Calculated properties

PBEsol gives a sheet of InS an electron affinity of 4.53 eV.
PBEsol predicts that monoclinic InGa2Al3P6 (space group Cm, No. 8) has a shortest distance from P to its first shell of neighbours of 2.342 Å and a longest distance from P to its first shell of neighbours of 2.529 Å.
PBEsol predicts that rhombohedral Co2Ni2Cu (space group R3m, No. 160) (+1.5% biaxial strain in (0001), no Poisson relaxation) has a density of states within about 0.2 eV of the Fermi level of 1.084 states/eV per atom, a spin polarisation near the Fermi level of -69.17 % and a largest spin moment on one atom of 1.608 μB.
PBE predicts that tetragonal SrTiO3 (space group P4mm, No. 99) has a volume of 12.3 Å³/atom. In experiments on SrTiO3 (Pm-3m), the volume is 11.91 Å³/atom (diffraction).
LDA predicts that body-centered cubic Cd (remark: doubtful: it includes the strain energy of another functional's geometry) has an energy relative to the hcp structure of 87.62 meV/atom.
PBE predicts that orthorhombic ordered Mg0.8Hg0.2Te (space group Imm2, No. 44) has a transverse speed of sound in a polycrystal of 1.681 km/s and an elastic Debye temperature of 171.9 K.
PBE+D3(BJ) predicts that hexagonal MoReTe4 (space group P-6m2, No. 187) (under an applied pressure of 4.5 GPa) has a lattice constant a of 3.403 Å, a lattice constant c of 13.11 Å, a density of 10.01 g/cm³, a mean distance to the nearest neighbour of 2.684 Å, a shortest distance from Re to its first shell of neighbours of 2.681 Å and a longest distance from Re to its first shell of neighbours of 2.681 Å.
PBE predicts that trigonal InGaAlAs3 (space group P3m1, No. 156) (-4.5% biaxial strain in (0001), no Poisson relaxation) has a theoretical band gap of 0.18 eV.
PBE+U gives tetragonal Cu2CdSnO4 (space group P4mm, No. 99) (remark: doubtful) a net moment of 0.21 μB/atom.
PET-MAD-S 1.6 (machine-learned potential) gives trigonal WAlN2 (space group P3m1, No. 156) an energy of formation of -0.58 eV/atom.
PBEsol predicts that trigonal Ta3Mo3Al2C4 (space group P3m1, No. 156) has a density of states within about 0.4 eV of the Fermi level of 0.427 states/eV per atom.
r2SCAN gives tetragonal MgLaLuO4 (space group I4mm, No. 107) (under an applied pressure of 6 GPa) a change in volume of -3.534 %.